Cu-In-Sn compound Cu8InSn2 (C2/m)
functional: r2SCAN
ΔH_f: 0.09 eV per atom

GaS (R-3m), -1.2% uniaxial strain along [11-20]
functional: HSE06+D3
c-axis length: 23.62 angstrom
calculated density: 3.885 g/cc
average nearest-neighbor distance ⟨d_NN⟩: 2.321 angstrom
shortest S–X distance (X in the first shell): 2.321 angstrom
longest S bond length in the first coordination shell: 2.329 angstrom
mean transverse strain ε_trans: -0.173 %
experimental value: unstrained GaS (3-layer polytype, R-3m): a = 3.605, c = 23.45 Å (powder X-ray diffraction); unstrained GaS (hexagonal, P63/mmc): density = 3.75 g/cm³

strontium tungsten oxide (SrWO4) (P2/c), uniaxial [001] strain of +3%, laterally clamped
functional: HSE06
calculated band gap: 4.64 eV

V3CuN (Pm-3m), on the lattice of Co3CuN
functional: HSE06
N(E) within ~0.2 eV of E_F: 0.563 states/eV per atom
Voigt–Reuss–Hill shear modulus: 91.65 GPa
modulus of elasticity (Hill average): 252.1 GPa
elastic stiffness constant C11: 477.6 GPa
elastic stiffness constant C12: 266.2 GPa
elastic stiffness constant C44: 83.31 GPa